DFT results

Formula  Symmetry  System  Method  Remark  Result  experiment
CsNbO3  R3m  -  vdW-DF2  -  wavenumber of the lowest-lying optical phonon at the Brillouin zone centre (negative if imaginary) 141.8 cm-1  -
Nb2Rh  I4/mcm  -  DFT (r2SCAN)  -  c-axis resistivity scaling figure of merit (ρ_0λ) 14.68 10⁻¹⁶ Ω m²  -
Cd2Zn5S4Se3  R3m  -  Stillinger-Weber (force field)  -  atomic volume 22.4 Å^3/atom  -
CdGaAsS  R3m  -  DFT (r2SCAN)  without LO-TO splitting  ω_max(Γ) 312 cm-1  -
ZrRu3C  Pm-3m  -  hybrid DFT (HSE06)  -  formation energy -0.53 eV/atom  -
Sc2InAlN4  Cmmm  -  DFT (PBEsol)  -  atomic volume 10.8 Å^3/atom  -
Heusler HfPd2Sn  Fm-3m  -  SevenNet-l3i5 (machine-learned potential)  -  stiffness matrix element C11 135.5 GPa; stiffness matrix element C12 142.6 GPa; stiffness matrix element C44 52.37 GPa  -
CsPbBiBr6  P312  -  DFT-LDA  doubtful: it relaxed to a cell whose proportions differ from the given one's by over 8%  compression modulus 15 GPa  -
MgZnS2  R3m  -  OFR2  -  atomic volume 20.8 Å^3/atom  -
Lu2Tl2SSe3  P3m1  -  DFT (r2SCAN)  -  ε_s 22.6  -
ordered Sc0.75Al0.25N  Cmmm  -  DFT (PBEsol)  -  atomic volume 10.5 Å^3/atom  -
WVGe2Si2  Amm2  -  DFT (PBEsol)  without LO-TO splitting  ω_max(Γ) 371 cm-1  -
Ta3Pd  Pm-3n  -  DFT (r2SCAN)  -  density 15.60 g/cm³; mean nearest-neighbour distance 2.662 Å; cell length a 5.171 Å; mean bond length between the Pd site and its 12 nearest neighbours 2.890 Å  -
Ni4SnSiO8  F-43m  -  DFT (r2SCAN)  -  formation energy -1.65 eV/atom  -
CaCuZn  Imma  -  DFT (PBEsol)  -  compression modulus 64 GPa  -
CdNSe2S  P-1  -  r2SCAN+D3(BJ)  -  atomic volume 20.0 Å^3/atom  -
Ti3Co  Immm  +4.5% shear, axes [100] and [001]  CHGNet 0.3.0 (machine-learned potential)  without LO-TO splitting  ω_max(Γ) 211 cm-1  -
ZnV4GaC2  P-6m2  -  hybrid DFT (HSE06)  -  formation energy -0.56 eV/atom  -
WHfMo2S8  P-6m2  -  r2SCAN+D3(BJ)-ATM  -  atomic volume 19.1 Å^3/atom  -
CuAgBi  P6_3mc  lattice fixed to that of CuInBi  DFT (r2SCAN)  -  mean nearest-neighbour distance 2.676 Å; mean bond length between the Ag site and its 3 nearest neighbours 2.590 Å  -
Mn3Pb  P6_3/mmc  -  DFT (PBEsol)  -  wavenumber of the lowest-lying optical phonon at the Brillouin zone centre (negative if imaginary) 21.85 cm-1  -
InTaO4  F-43m  -  r2SCAN+D3(BJ)-ATM  -  atomic volume 29.3 Å^3/atom  InTaO4 (P2/c): volume = 11.98 Å³/atom (diffraction)
Sc4SbTe4  C2/m  -1% uniaxial strain along [001]  r2SCAN+D3(BJ)-ATM  -  near-Fermi-level density of states (DOS, window half-width ≈ 0.2 eV) 0.333 states/eV per atom; strain energy E_s 0.562 meV/atom; applied uniaxial stress (σ > 0 for tension) -0.676 GPa  -
SrZn2GaSn  Imm2  -  optB88-vdW  -  calculated electronic band gap 0.00 eV  -
N2S3O2  C2/c  at 2 GPa  HSE06+D3(BJ)  -  atomic volume 15.2 Å^3/atom  -
NbSi  Cmcm  -  DFT (r2SCAN)  -  formation energy -0.61 eV/atom  -
VAu2  Cmcm  -  hybrid DFT (HSE06)  -  formation energy -0.30 eV/atom  -
MgSnSe2  P-3m1  -  DFT-LDA  -  atomic volume 23.2 Å^3/atom  -
SrPb2Br5Cl  Cm  -  PET-OMat-S (machine-learned potential)  -  G_VRH 6.27 GPa; aggregate Young's modulus Y (VRH) 16.12 GPa; isotropic Poisson ratio (VRH) 0.285; polycrystalline longitudinal elastic wave velocity v_l 2.101 km/s; shear sound speed (polycrystalline) 1.153 km/s; Debye temperature from elastic constants 115.2 K  -
NbW3CN3  P3m1  -  hybrid DFT (HSE06)  -  formation energy -0.33 eV/atom  -
Au2HgSiS2Se2  Fmm2  -  r2SCAN+SOC  -  formation energy -0.20 eV/atom  -
Cd5HgSe2Te4  C2  -  DFT (r2SCAN)  -  mean bond length at the Hg site for 4-fold coordination 2.776 Å; mean bond length at the Cd site for 4-fold coordination 2.784 Å  -